First-principles data

[PBEsol] AgIn in P-6m2, +1% biaxial strain in the (11-20) plane: lattice constant a = 3.199 Å, lattice constant c = 4.567 Å, density = 9.277 g/cm³, mean distance to the nearest neighbour = 2.924 Å, shortest distance from Ag to its first shell of neighbours = 2.924 Å, longest distance from Ag to its first shell of neighbours = 3.199 Å
[HSE06@PBE] GaInO3 in C2/m, at a pressure of 4 GPa: calculated band gap = 3.17 eV; vs measured: GaInO3 (β-Ga2O3 type, C2/m) at ambient pressure: band gap 3.3 eV (approximate)
[PBE] Al2NP in P-4m2: formation energy = -0.71 eV per atom
[EAM (force field)] Co3Cu2Ni3 in P-4m2: lowest optical phonon at the zone centre (negative if imaginary) = 145.4 cm⁻¹
[SevenNet-0 (machine-learned potential)] Sr4P2O in I4/mmm, on the lattice of Sr4As2O: elastic constant C44 = 11.83 GPa, Poisson's ratio (Hill average) = 0.301, longitudinal speed of sound in a polycrystal = 4.166 km/s, transverse speed of sound in a polycrystal = 2.222 km/s, elastic Debye temperature = 243.3 K
[PBE] InN4Sc3 in C2/c: formation energy = -1.33 eV per atom
[PBEsol] CsSnI3 in P4/mbm: volume = 45.5 Å³ per atom; vs measured: CsSnI3 (Pnma): volume 43.59 Å³/atom (300 K, diffraction)
[PBE+D3(BJ)] GaIn3Se3Te in P3m1: lowest optical phonon at the zone centre (negative if imaginary) = 13.15 cm⁻¹
[PBE] BiFeKO6Ta in P4mm: density of states within about 0.2 eV of the Fermi level = 0.375 states/eV per atom, spin polarisation near the Fermi level = -23.58 %, largest spin moment on one atom = 3.673 μB
[PBE0] O4SiTi in Cmmm: calculated smallest direct gap = 3.410 eV
[PET-OMat-S (machine-learned potential)] Al2Cl2Cu2PSb in C2, under biaxial strain of +1.6% in the (100) plane, other dimensions fixed: energy relative to the unstrained cell = 3.958 meV/atom, mean in-plane stress, positive in tension = 1.492 GPa
[revPBE] Zr2Nb2WC5 in R-3m: volume = 11.9 Å³ per atom
[PET-MAD-S 1.6 (machine-learned potential)] GaSb, at a pressure of 2 GPa: enthalpy relative to the wurtzite structure = -13.62 meV/atom
[GW (G0W0 from PBE)] marshite (CuI), at a pressure of 8 GPa: calculated band gap = 2.11 eV; vs measured: CuI (F-43m) at ambient pressure: band gap 2.95 eV
[r2SCAN] MgO5Zn4 in Imm2, uniaxial strain ε = +1.2% along [010]: energy relative to the unstrained cell = 0.544 meV/atom, uniaxial stress, positive in tension = 1.258 GPa
[PBEsol+D3(BJ)] Al5As3GaP3 in P3m1: calculated smallest direct gap = 1.621 eV
[PET-MAD-S 1.6 (machine-learned potential)] Cu2KSe4Ta in Ama2, (010) in-plane biaxial strain of -1%: energy relative to the unstrained cell = 0.765 meV/atom, mean in-plane stress, positive in tension = -0.495 GPa
[PBE+U] Na2O6TeV in R3: formation energy = -2.08 eV per atom
[r2SCAN] Cu3Mn2O6Pd in C2: calculated gap between filled and empty bands at the mesh's k-points, which can be wider than the band gap (0 if under 0.1 eV) = 0.00 eV
[PBE+D3(BJ)] Ga8TeSe7 in P3m1, -0.8% biaxial strain in the (0001) plane: strain normal to the (0001) plane = 0.476 %
[PBE] Al3InN4 in C2/m: lowest optical phonon at the zone centre (negative if imaginary) = 175.4 cm⁻¹, mean electronic relative permittivity = 6.183, long-wavelength refractive index (mean over directions) = 2.486
[PET-MAD-S 1.6 (machine-learned potential)] AsCuIn2S2 in I-4m2 (remark: without LO-TO splitting): highest zone-center phonon = 303 cm⁻¹
[MACE-MPA-0 (machine-learned potential)] CoCu4Ni2 in Imm2, uniaxial strain ε = +2.25% along [010]: volume = 11.6 Å³ per atom
[r2SCAN] hexagonal close-packed Pd: density of states within about 0.2 eV of the Fermi level = 2.227 states/eV per atom, shear modulus (Hill average) = 30.64 GPa, Young's modulus (Hill average) = 87.08 GPa, elastic constant C11 = 235.3 GPa, elastic constant C12 = 191.8 GPa, elastic constant C13 = 132.7 GPa; vs measured: Pd (Fm-3m): Young's modulus 123 GPa (polycrystal, conventional grain size); Pd (fcc (A1), Fm-3m): shear modulus 43.44 GPa
[LDA] MgZn2O3 in Cm, -2% biaxial strain in the (001) plane: hole mass (harmonic mean over directions) = 0.721 m_e
[PET-OMat-S (machine-learned potential)] Hg6MgTa in P-6m2 (remark: without LO-TO splitting): highest zone-center phonon = 200 cm⁻¹
[r²SCAN+D3(BJ)] Al3As2Sb in P3m1: formation energy = -0.44 eV per atom
[r2SCAN] LaNO2Zr in Pmma, at a pressure of 10 GPa (remark: doubtful): hole mass (harmonic mean over directions) = 0.648 m_e
[PBEsol] C2SiTi in P3m1 (remark: without LO-TO splitting): highest zone-center phonon = 804 cm⁻¹
[MACE-MPA-0 (machine-learned potential)] Co2Fe2Mn in Fmmm, (001) in-plane biaxial strain of +1.5% (remark: doubtful: it relaxed to a cell whose proportions differ from the given one's by over 8%): volume = 11.6 Å³ per atom
[PBE] Al2Ga2InSb5 in Imm2: formation energy = -0.15 eV per atom
[GW (G0W0 from PBE)] CdO6Si2Zn in R3: calculated smallest direct gap = 5.146 eV